formula & space group & system & method & remark & result & measured \\
\hline
SrBaSb₄O₁₂ & P2/m, No. 10 & +2.25% uniaxial strain along [100] & vdW-DF2 & - & electron effective mass m* 0.39 m_0 & - \\
CSi3O8 & C2 & - & PBE & - & calculated minimum direct energy gap 5.773 eV & - \\
GaInS₂ & I222, No. 23 & - & vdW-DF & - & mean atomic volume 26.2 Å³/atom & - \\
Ga₃InCd₂O₈ & R3̄m, No. 166 & -1.2% biaxial strain in the (0001) plane & MACE-MPA-0 (machine-learned potential) & - & strain energy per atom 2.854 meV per atom; avg. in-plane stress (+ = tension) -3.100 GPa & - \\
VTiO₄ & I4̄m2, No. 119 & - & PBE & - & density of electronic states g(E) within roughly 0.2 eV on either side of the Fermi level 0.534 states/eV per atom; spin polarisation of the electronic states near the Fermi level 98.01 %; largest on-site spin moment 1.115 μB & - \\
AgK₅Se₃ & P6̄2m, No. 189 & - & r²SCAN & - & mean atomic volume 36.5 Å³/atom & - \\
MoPtS₄ & P6̄m2, No. 187 & - & rev-vdW-DF2 & - & mean atomic volume 18.6 Å³/atom & - \\
In2Ga3AsN4 & P1 & +2.4% uniaxial strain along [001], other dimensions held & PBEsol & - & mean nearest-neighbour distance 2.063 Å; minimum distance from As to its nearest neighbors 2.385 Å; longest As bond length in the first coordination shell 2.529 Å & - \\
TaMoS4 & P-6m2 & on the lattice of TaMoSe4 & rev-vdW-DF2 & - & calculated band gap 0.00 eV & - \\
rutile SnO2 & P42/mnm & +2.4% biaxial strain in the (001) plane & LAK & - & mean atomic volume 12.6 Å³/atom & unstrained SnO2 (P42/mnm): volume = 11.92 Å³/atom (diffraction) \\
GaSb (gallium antimonide) & F4̄3m, No. 216 & on the lattice of InSb & PBE & - & G_Hill 19.92 GPa; E_Hill 40.92 GPa; elastic constant C11 36.84 GPa; elastic constant C12 3.21 GPa; elastic constant C44 22.31 GPa; ν_VRH 0.027 & unstrained GaSb (cubic, F-43m): Young's modulus = 76 GPa (298 K); unstrained GaSb (phase not stated): shear modulus = 34.2 GPa (isotropic average); unstrained GaSb (zincblende, F-43m): Poisson's ratio = 0.31 \\
Janus SnSSe & P3m1, No. 156 & - & MS2 & doubtful: it includes the strain energy of another functional's geometry & formation energy -0.43 eV atom⁻¹ & - \\
Zr6AlSiC4 & P-6m2 & - & PET-MAD-S 1.6 (machine-learned potential) & - & incompressibility 149 GPa & - \\
Bi₂Ca₂Sr₂O & Imm2, No. 44 & - & PBEsol & - & wavenumber of the lowest-lying optical phonon at the Brillouin zone centre (negative if imaginary) 48.81 cm-1 & - \\
IrYC₂ & Amm2, No. 38 & - & RPBE & - & density of electronic states g(E) within roughly 0.2 eV on either side of the Fermi level 0.239 states/eV per atom; average electron speed at the Fermi level 4.020 10⁵ m/s & - \\
WTaTi₂N₄ & P3m1, No. 156 & - & MACE-MPA-0 (machine-learned potential) & - & wavenumber of the lowest-lying optical phonon at the Brillouin zone centre (negative if imaginary) 84.37 cm-1 & - \\
NaMgBi & P4/nmm & - & PBEsol & - & mean atomic volume 28.5 Å³/atom & - \\
GaP (gallium phosphide) & P6₃/mmc, No. 194 & - & rVV10 & - & density 3.307 g/cm³; mean nearest-neighbour distance 2.269 Å; a-axis length 3.929 Å; unit-cell edge length c 7.562 Å; avg. NN distance at the Ga site (3 neighbors) 2.269 Å & GaP (F-43m): density = 4.133 g/cm³ (single crystal) \\
SiC (silicon carbide) & R3m, No. 160 & at 6 GPa & BLYP & - & calculated band gap 0.00 eV & SiC (hexagonal, P63mc) at ambient pressure: band gap = 2.86 eV (single crystal) \\
Ga₂InP₃ & I4̄m2, No. 119 & - & PET-OMat-S (machine-learned potential) & - & mean atomic volume 22.6 Å³/atom & - \\
antifluorite lithium telluride & - & -3% uniaxial strain along [001] & PBEsol & - & mean atomic volume 22.0 Å³/atom & unstrained Li2Te (Fm-3m): volume = 22.93 Å³/atom (diffraction) \\
Ba5SnO6 & - & sheet & r²SCAN & doubtful & ionisation energy 1.41 eV & - \\
CuCs₃O & P6₃/mmc, No. 194 & +1% uniaxial strain along [1-100], other dimensions held & PBEsol & doubtful & uniaxial stress (tension positive) 0.128 GPa & - \\
CrPdOSe & Pm & +1.6% uniaxial strain along [001] & WC & - & net magnetic moment μ 0.00 μB/atom & - \\
glaserite-type NaK₃Se₂O₈ & - & -3% uniaxial strain along [1-100] & PBEsol & - & mean atomic volume 15.7 Å³/atom & unstrained NaK3Se2O8 (P-3m1): volume = 16.29 Å³/atom (diffraction) \\
zinc-blende InSb & F-43m & - & PBE0 & - & calculated minimum direct energy gap 0.842 eV & band gap = 0.18 eV (cubic, 300 K) \\
AgCo2Sn & F-43m & - & SCAN & - & mean atomic volume 15.1 Å³/atom & - \\
BiSn & Fm-3m & - & PBE+D3(BJ) & doubtful: the k-mesh, or the interpolation on it, may be too coarse & density of electronic states g(E) within roughly 0.2 eV on either side of the Fermi level 0.564 states/eV per atom; average electron speed at the Fermi level 13.00 10⁵ m/s & - \\
NbW₃Se₂Te₆ & Pm, No. 6 & - & PBE+D3(BJ) & - & density of electronic states g(E) within roughly 0.4 eV on either side of the Fermi level 0.326 states/eV per atom & - \\
rutile niobium dioxide & - & - & PBE & - & mean atomic volume 12.0 Å³/atom & NbO2 (I41/a): volume = 11.72 Å³/atom (diffraction) \\
TiB & Pnma & - & PBE & - & mean atomic volume 10.7 Å³/atom & volume = 10.67 Å³/atom (diffraction) \\
InBNP & P6̄m2, No. 187 & - & PBE+D3 & doubtful & G_Hill 24.93 GPa; E_Hill 66.26 GPa; elastic constant C11 289.4 GPa; elastic constant C12 178.1 GPa; elastic constant C13 1.12 GPa; elastic constant C33 24.17 GPa & - \\